Formula; Symmetry; System; Method; Remark; Result; experiment
ordered AlP0.25As0.75; Amm2, orthorhombic; -; GFN1-xTB (tight binding); without LO-TO splitting; highest-frequency Γ mode without LO–TO splitting 392 cm-1; -
FeH6Mg2; Fm-3m, cubic; +4.5% shear deformation between [110] and [001]; r2SCAN meta-GGA; -; calculated min. direct gap 2.431 eV; -
ordered Hf0.5Zr0.5Ta2MoC3; Pm, monoclinic; -; r2SCAN meta-GGA; -; "lattice parameter a 5.415 angstrom; lattice parameter b 3.127 angstrom; lattice parameter c 10.44 angstrom; theoretical density 11.99 g/cm3; nearest-neighbor distance averaged over all atoms 2.197 angstrom; β (conventional cell) 99.97 °"; -
C2SiTi3V; Cmcm, orthorhombic; -; GGA-PBEsol; -; "density of states within about 0.4 eV of the Fermi energy 0.454 states/eV per atom; isotropic shear modulus μ (Hill approximation) 128.4 GPa; aggregate Young's modulus Y (VRH) 319.0 GPa; Poisson's ratio νH in the Hill approximation 0.242; polycrystalline P-wave velocity 8.768 km/s; transverse wave speed cT in a polycrystalline solid 5.116 km/s"; -
AlCuSiTe4; I-4, tetragonal; -; HSE06 hybrid DFT; -; "lattice parameter a 6.087 angstrom; lattice parameter c 11.23 angstrom; theoretical density 5.021 g/cm3; nearest-neighbor distance averaged over all atoms 2.552 angstrom; distance from silicon to the closest atom in its first coordination shell 2.525 angstrom; distance from Si to its farthest first-shell neighbor 2.525 angstrom"; AlCuSiTe4 (tetragonal): density 4.86 g/cm³ (calculated from X-ray cell)
Fe3CoPt2; P2/m; -1.2% biaxial strain in the (010) plane; r2SCAN meta-GGA; -; net magnetic moment μ 1.92 Bohr magnetons per atom; -
FeLiLu2O6; R-3, rhombohedral; uud state; PBEsol+U; -; calculated band gap Eg 1.45 eV; -
hexagonal SZn; -; +2.4% shear deformation between [1-100] and [11-20]; PBEsol+D3(BJ); -; harmonic mean of the directional hole effective masses 0.433 mₑ; unstrained SZn (P63mc): hole mass 1.4 m_e (along c, top)
AuTaF6; P42/mcm; on the lattice of AgTaF6; HSE06 hybrid DFT; -; "calculated min. direct gap 3.708 eV; isotropic shear modulus μ (Hill approximation) 2.92 GPa; aggregate Young's modulus Y (VRH) 8.53 GPa; elastic stiffness constant C11 44.45 GPa; elastic stiffness constant C12 31.88 GPa; elastic stiffness constant C13 27.17 GPa"; -
InSb4Se7; P-3m1, trigonal; constrained to the InSb4Te7 lattice; HSE06 hybrid DFT; -; calculated band gap Eg 0.00 eV; -
Au2InGa2; P63/mmc; +3% uniaxial strain along [0001]; CHGNet 0.3.0 (machine-learned potential); -; "energy difference ΔE with respect to the unstrained lattice 0.727 meV atom⁻¹; σ_uniaxial (tensile > 0) 0.174 GPa"; -
wurtzite GaP; -; +3.38% shear deformation between [1-100] and [11-20]; PBEsol+D3; -; me* 0.32 mₑ; GaP (F-43m): electron mass 0.25 m_e (n-type, cyclotron mass, B along [100], pulsed-field cyclotron resonance)
ordered Cd0.75Zn0.25S0.25Se0.75; P3m1, trigonal; +1.5% [1-100] uniaxial strain; r2SCAN meta-GGA; -; "energy difference ΔE with respect to the unstrained lattice 0.740 meV atom⁻¹; σ_uniaxial (tensile > 0) 0.677 GPa"; -
ordered Cd0.5Zn0.5S; P4/mmm, tetragonal; -; GGA-PBEsol; -; "elastic stiffness constant C13 62.82 GPa; elastic stiffness constant C33 145.5 GPa; elastic stiffness constant C44 40.77 GPa; Poisson's ratio νH in the Hill approximation 0.303; polycrystalline P-wave velocity 5.095 km/s; transverse wave speed cT in a polycrystalline solid 2.707 km/s"; -
Lu2S3; Pnma; -; rev-vdW-DF2; -; "strong-absorption onset (α = 10 μm⁻¹) 2.185 eV; reflectance at 589 nm 29.84 %; real part of the complex refractive index at 589 nm 3.345; real part of the complex refractive index at 193 nm 2.274; 193 nm extinction coefficient 2.356"; -
Ag2LiP2Sm; P-3m1, trigonal; -; PET-OMat-S (machine-learned potential); -; bulk elastic modulus 78 GPa; -
Cu2F6U; P321, trigonal; -; r2SCAN meta-GGA; -; net magnetic moment μ 0.22 Bohr magnetons per atom; -
Mn2CoGa3; P4/mmm; -; PET-OMat-S (machine-learned potential); -; heat of formation -0.18 eV per atom; -
CdLu6SiZn4; Cmmm, orthorhombic; -; r2SCAN meta-GGA; -; bulk elastic modulus 75 GPa; -
gamma-CuTi; -; +1.5% shear deformation between [110] and [001]; GGA-PBEsol; -; "density of states within about 0.2 eV of the Fermi energy 0.603 states/eV per atom; average Fermi velocity 3.876 10⁵ m/s; energy difference ΔE with respect to the unstrained lattice 0.941 meV atom⁻¹; shear component of the stress tensor 1.450 GPa"; -
ordered Ir3Sn0.5Ge0.5; P4_2/mcm, tetragonal; -; SevenNet-l3i5 (machine-learned potential); doubtful: it relaxed to a cell whose proportions differ from the given one's by over 8%; average volume per atom 15.2 A^3/atom; -
Cs2CuIrI6; Fm-3m; -; r2SCAN meta-GGA; -; heat of formation -0.87 eV per atom; -
Zr3Pd4Sb2As2; I-42m; -; r2SCAN meta-GGA; -; me* 0.29 mₑ; -
NbSn2S4Se2; P3m1; -; MACE-MPA-0 (machine-learned potential); doubtful: it includes the strain energy of another functional's geometry; heat of formation -0.34 eV per atom; -